DFT results

formula & symmetry & case & method & remark & calculated minimum direct energy gap [eV] & measured \\
\hline
tetragonal CsAuCl$_{3}$ perovskite & - & geometry from r2SCAN plus rVV10 nonlocal correlation & r2SCANh & - & 0.98 & - \\
α-BeH2 & Ibam & - & PBE0 & - & 7.40 & - \\
Dy$_{2}$O$_{3}$ & No. 206 & - & r2SCAN meta-GGA & 4f levels left out & 4.52 & band gap = 4.9 eV (optical edge) \\
Sr$_{2}$(VO)$_{3}$(SeO$_{3}$)$_{5}$ & No. 62 & geometry optimized at the r²SCAN+U level & PBE0 & - & 4.79 & - \\
CsB3O5 & P212121 & - & B3LYP & - & 7.17 & optical gap = 7.42 eV (absorption edge) \\
Ag4V2O7 & Pbca & - & HSE06+D3 & - & 2.78 & - \\
wurtzite CdSe & No. 186 & geometry from r2SCAN plus rVV10 nonlocal correlation & evGW0 & - & 1.93 & band gap = 1.7 eV (hexagonal) \\
half-Heusler YPtSb & - & - & r2SCAN0 & - & 1.66 & band gap = 0.16 eV (high-temperature resistivity) \\
Li$_{3}$N & No. 191 & with r2SCAN cell and atomic positions & DD-RSH-CAM & - & 2.92 & - \\
K2CuIn3Se6 & C2/c & on the r2SCAN+rVV10 structure & DD-RSH-CAM with spin-orbit coupling & - & 2.51 & - \\
MgTa$_{2}$O$_{6}$ & No. 136 & - & HSE06+D3 & - & 4.58 & optical gap = 4.28 eV (at an unstated temperature, from the absorption edge in transmission, on a single crystal) \\
BiTeI & P3m1 & - & r2SCAN0 & - & 2.64 & BiTeI (P-3m1): band gap = 0.38 eV \\
CdI2-type GeI$_{2}$ & No. 164 & geometry from r2SCAN plus rVV10 nonlocal correlation & QSGW & - & 3.16 & band gap = 2.59 eV (optical measurement) \\
K$_{2}$Ce(PO$_{4}$)$_{2}$ & No. 141 & - & HSE06 hybrid DFT & - & 3.27 & K2Ce(PO4)2 (P21/c): band gap = 2.46 eV (optical absorption) \\
GdScS$_{3}$ & No. 62 & with r2SCAN cell and atomic positions & LC-ωPBE & - & 7.72 & band gap = 2.1 eV (optical band gap) \\
Rh2S3 & Pbcn & - & PBE+D3 & - & 0.24 & band gap = 0.8 eV (300 K, thermal activation) \\
Cs2ZnGe3Se8 & P212121 & - & GGA-PBE & - & 1.38 & band gap = 2.31 eV (orthorhombic) \\
monoclinic As$_2$K$_3$S$_8$Sm & C2/c & - & rev-vdW-DF2 & 4f levels left out & 1.63 & band gap = 2.2 eV (UV/vis/NIR spectroscopy) \\
BiSeI & No. 62 & - & HSE06 hybrid DFT & - & 2.31 & BiSeI (Pnma): smallest direct gap = 1.39 eV (film, room-temperature photoluminescence peak) \\
tetragonal CsAuI3 perovskite & I4/mmm & - & revPBE+D3 & - & 0.45 & optical gap = 1.31 eV (distorted perovskite, optical reflectivity) \\
Cd$_{2}$SnO$_{4}$ & No. 55 & - & r2SCANh & - & 1.99 & - \\
marcasite-type RuSb$_{2}$ & No. 58 & - & BEEF-vdW & - & 0.47 & smallest direct gap = 0.79 eV (orthorhombic marcasite-type, single crystal, along c, infrared reflectivity) \\
Sn2Ta2O7 & Fd-3m & on the r2SCAN structure & G₀W₀@HSE06 & - & 2.98 & - \\
NaClO3 & P213 & - & MS2 & - & 6.26 & - \\